Calculated properties

crystal & symmetry & method & result & expt. \\
\hline
CuAu$_7$Se$_8$O$_{24}$ & P$\bar{1}$ & optB86b-vdW & density ρ 6.57 g/cc; energy above the lowest-energy combination of other phases 42 meV per atom & - \\
CsCl-type GaRh & - & r²SCAN & E$_{form}$ -0.73 eV/atom & formation enthalpy -146.4 kJ/mol (powder, high-temperature direct synthesis calorimetry) \\
Hf$_2$KS$_4$ & P2$_1$/m & PBEsol & cell volume per atom 24.5 Å³ per atom & - \\
Hg$_2$Cu & Immm & r²SCAN & cell volume per atom 18.8 Å³ per atom & - \\
(10$\bar{1}$0)-oriented AlW$_3$Hf$_2$ surface & P6$_3$/mmc & r²SCAN & WF 4.12 eV & - \\
TlIn$_4$O$_6$HCl$_4$ & Cmc2$_1$ & optB86b-vdW & cell volume per atom 17.9 Å³ per atom & - \\
(001)-oriented As$_{15}$Te$_2$S$_{16}$Br$_{15}$ surface & P1 & r²SCAN+rVV10 & surface energy σ 0.25 J/m^2 & - \\
Ge$_3$SiTe$_4$ & Pmn2$_1$ & HSE06 with spin-orbit coupling & difference between the direct and fundamental band gaps (HSE06+SOC) 0.08 eV; decrease in the HSE06 bandgap on including SOC 0.12 eV & - \\